Computed values

CoNi$_2$Ga in P4/mmm, #123, -3% uniaxial strain parallel to [001] | HSEsol | volume: 11.1 Å³ per atom
YMo$_2$Si$_2$C in P4/mmm, #123 | SevenNet-l3i5 (machine-learned potential) | elastic constant C44: 45.16 GPa | Poisson's ratio (Hill average): 0.347 | longitudinal speed of sound in a polycrystal: 6.619 km/s | transverse speed of sound in a polycrystal: 3.206 km/s | elastic Debye temperature: 429.4 K
Ba$_2$ScBiO$_6$ in R$\bar{3}$, #148 | DFT (PBEsol) | lattice constant a: 5.904 Å | lattice constant c: 14.43 Å | density: 7.144 g/cm³ | mean distance to the nearest neighbour: 2.230 Å | shortest distance from Bi to its first shell of neighbours: 2.098 Å | longest distance from Bi to its first shell of neighbours: 2.098 Å
LaNiCu$_2$ in R$\bar{3}$m, #166 | DFT (PBEsol) | bulk modulus: 93 GPa
Sc$_2$CoIn in P4/mmm, #123, -1% biaxial strain parallel to (100) | HISS | density of states within about 0.2 eV of the Fermi level: 0.321 states/eV per atom | spin polarisation near the Fermi level: 7.19 % | largest spin moment on one atom: 1.846 μB | energy relative to the unstrained cell: 1.117 meV/atom | mean in-plane stress, positive in tension: -1.072 GPa
GeSn2 in P3m1, +4.5% uniaxial strain along [0001] | r2SCAN meta-GGA | volume: 32.0 Å³ per atom
CuAg in P$\bar{3}$m1, #164 | EAM (force field) | volume: 14.9 Å³ per atom
HgZnCd$_2$Te$_4$ in Pmm2, #25 | HSE06 hybrid DFT | volume: 33.7 Å³ per atom
Ti$_3$TaNi$_2$ in Fmm2, #42 | DFT (PBEsol) | theoretical band gap: 0.00 eV
La$_3$As$_2$Se in Immm, #71 | HSE06 hybrid DFT | density of states within about 0.2 eV of the Fermi level: 0.247 states/eV per atom | shear modulus (Hill average): 44.13 GPa | Young's modulus (Hill average): 109.9 GPa | Poisson's ratio (Hill average): 0.245 | longitudinal speed of sound in a polycrystal: 4.609 km/s | transverse speed of sound in a polycrystal: 2.677 km/s
Mg3BeS4 in R-3m | HSE06 hybrid DFT (remark: doubtful: it includes the strain energy of another functional's geometry) | formation energy: -1.27 eV per atom
Li$_2$HgSiSe$_4$ in I$\bar{4}$, #82 | r2SCAN meta-GGA (remark: without LO-TO splitting) | highest zone-center phonon: 407 cm⁻¹
KNdTe$_2$ in R$\bar{3}$m, #166 | DFT (PBEsol) | volume: 36.3 Å³ per atom; vs experiment: volume 36.97 Å³/atom (diffraction)
RbK3Na2Sb2 in P3m1 | MACE-MPA-0 (machine-learned potential) | shear modulus (Hill average): 8.33 GPa | Young's modulus (Hill average): 20.67 GPa | elastic constant C11: 30.24 GPa | elastic constant C12: 11.13 GPa | elastic constant C13: 6.21 GPa | elastic constant C33: 17.65 GPa
VMo in Cmmm, #65 | vdW-DF-cx | theoretical band gap: 0.00 eV
MoAs$_2$ in Pa$\bar{3}$, #205 | DFT (PBEsol) | volume: 19.7 Å³ per atom; vs experiment: MoAs2 (C2): volume 16.77 Å³/atom (diffraction)